Computed values

BaGa2PbO6 (No. 148); DFT-HSE06; theoretical min. direct gap 3.955 eV
L10 CoPt, -0.5% uniaxial strain along [001]; DFT-r2SCAN; net spin moment 1.22 μ_B/atom; vs measured: unstrained CoPt (P4/mmm): net moment = 1.2 μB/atom
Co4Pt5Cu (No. 123), +3% biaxial strain in the (001) plane; PBEsol+DMFT; maximum dynamically screened moment of a d shell in the paramagnetic state 1.505 Bohr magnetons; largest instantaneous d-shell moment m_inst 1.882 Bohr magnetons; quasiparticle mass renormalization 3.383
Sn3InN (No. 221); DFT-PBEsol; atomic volume 21.8 Å³ per atom